Simulation summary

As measured, CaMoO4 (I41/a) has a volume of 12.99 Å³/atom (298 K, diffraction). At the HSE06 level, CaMoO4 (C2/m) shows a mean atomic volume of 17 Å^3/atom.

According to r²SCAN+U, tetragonal CaThV$_2$O$_8$ (I$\bar{4}$m2, #119) has a density of 4.89 g/cm3 and a decomposition energy ΔE$_d$ (compound minus competing phases) of -63 meV atom⁻¹.

At the r2SCAN level, the (210) facet of orthorhombic HfZr$_2$O (Pnna, #52) shows a r²SCAN adsorption energy E$_{ads}$ of molecularly adsorbed N$_2$ of -3.73 eV.

According to r2SCAN, the (100) facet of B2 DyAl has a γ$_{surf}$ of 1.5 J m-2.

At the r²SCAN+rVV10 level, the (110) facet of tetragonal MgGeTeO$_6$ (P4$_2$nm, #102) shows a γ$_{surf}$ of 1.5 J m-2.

According to the study of a defect (r²SCAN, against HSE06's band edges), the $\mathrm{Fe_{Y}}$ defect in alpha-yttrium disilicate has a defect formation energy for a midgap Fermi level, minimized over the allowed atomic chemical potentials of 0.55 eV.

At the r2SCAN level, orthorhombic Nd$_2$PtGe$_3$ (Pmm2, #25) shows a density of 8.74 g/cm3, a decomposition energy ΔE$_d$ (compound minus competing phases) of 37 meV atom⁻¹ and a DOS at the Fermi level of 0.43 per eV per atom.

At the r2SCAN level, tetragonal TiTaN (P4/nmm, #129) shows a magnetic moment per atom of 0.0 μB/atom.

At the a fit to the RPA's screening (on r²SCAN's bands) level, trigonal InSiTe$_3$ (P$\bar{3}$1m, #162) shows a screening wavenumber of 1.17 Å⁻¹.

According to r²SCAN+U ΔSCF, scaled to measurement, sodalite-type Sr$_4$Al$_6$O$_{12}$Te has an estimated energy of the first Ce³⁺ 4f–5d absorption band of 3.65 eV.

According to revTPSS, triclinic Mg$_2$Pd$_5$Pt$_4$ (P$\bar{1}$, #2) has a mean atomic volume of 15 Å^3/atom.

According to HSE06, α-lithium boron nitride has a calculated E$_g$ (direct) of 5.23 eV.

At the r²SCAN+U level, orthorhombic cobalt tellurite (Pnma, #62) shows a magnetic moment per atom of 0.0 μB/atom.

As measured, Ca3SnO (Pm-3m) has a volume of 22.59 Å³/atom (diffraction). According to r²SCAN+rVV10, antiperovskite Ca$_3$SnO (Pm$\bar{3}$m, #221) has a mean atomic volume of 22 Å^3/atom.

At the the study of doping limits (r²SCAN, against HSE06's band edges) level, Lu2CdO4 (Fd-3m) shows an n-type dopability limit below the conduction-band minimum (CBM) of 0.60 eV and a p-type dopability limit above the valence band edge of 1.62 eV.

According to r2SCAN, the (10-1) surface of Mg7HgZn16S24 (Pm) has a γ$_{surf}$ of 0.5 J m-2.

At the r²SCAN+rVV10 level, monoclinic Cu$_2$CdSiTe$_2$S$_2$ (C2, #5) shows a formation energy per atom of -0.4 eV/atom.

At the HSE06+D3 level, rhombohedral TbZnPO (R$\bar{3}$m, #166) shows a formation energy per atom of -2.1 eV/atom.

At the r2SCAN level, rhombohedral K$_4$Ge$_2$Si$_3$O$_{12}$ (R$\bar{3}$c, #167) shows a density of 3.78 g/cm3, a decomposition energy ΔE$_d$ (compound minus competing phases) of 135 meV atom⁻¹ and an E$_{coh}$ per atom of 5.14 eV/atom.

According to G0W0 from HSE06, tetragonal Ag$_2$CdSnTe$_4$ (I$\bar{4}$2m, #121) (start: HSE06) has a smallest direct quasiparticle gap from G0W0 on top of HSE06 of 0.79 eV and a G0W0 offset of the lowest direct gap above the band gap (HSE06 starting point) of 0.00 eV.

According to r²SCAN+rVV10, the (10$\bar{3}$) facet of monoclinic CuTeSeCl (P2$_1$/c, #14) has a γ$_{surf}$ of 0.3 J m-2.

According to r²SCAN+rVV10, the (105) surface of Cr2Rh3 (I4/mmm) has a γ$_{surf}$ of 2.5 J m-2.

At the HSE06 level, orthorhombic LaAg(CO$_3$)$_2$ (Pmc2$_1$, #26) shows a mean atomic volume of 13 Å^3/atom.

According to r2SCAN, cubic HfAl$_2$ (Fd$\bar{3}$m, #227) has a magnetic moment per atom of 0.0 μB/atom.

According to r2SCAN, monoclinic Rb$_4$OsO$_4$ (C2/m, #12) has a bulk modulus B of 31 GPa.

According to HSE06, orthorhombic CaRh$_2$O$_4$ (Pnma, #62) has a calculated E$_g$ (direct) of 2.77 eV.

According to r2SCAN, Sc23InAl40O96 (C222) has a density of 3.93 g/cm3, a decomposition energy ΔE$_d$ (compound minus competing phases) of 28 meV atom⁻¹ and an E$_{coh}$ per atom of 6.65 eV/atom.

According to r2SCAN, triclinic InSe$_3$ (P1, #1) has a density of 4.79 g/cm3, a decomposition energy ΔE$_d$ (compound minus competing phases) of 56 meV atom⁻¹ and an E$_{coh}$ per atom of 2.87 eV/atom.

At the HSE06 level, B-phase vanadium dioxide shows a largest site-resolved magnetic moment of 0.81 μB, a saturation magnetisation μ_0M_s of 0.00 T and an energy gain of the FM state over the most stable alternative spin configuration of -1 meV per magnetic atom.

According to r²SCAN+rVV10, hexagonal MgMoN$_2$ (P6$_3$/mmc, #194) has a G of 206 GPa and a Young modulus of 493 GPa.

According to r2SCAN, the (111) facet of orthorhombic PrOS (Cmce, #64) has a γ$_{surf}$ of 0.9 J m-2.

At the the study of adsorption in BEEF-vdW (on RPBE's structures) level, the (110) facet of cubic Fe$_7$Ni (Im$\bar{3}$m, #229) shows a Bayesian error estimate σ for the adsorption energy of oxygen (BEEF-vdW) of 0.20 eV.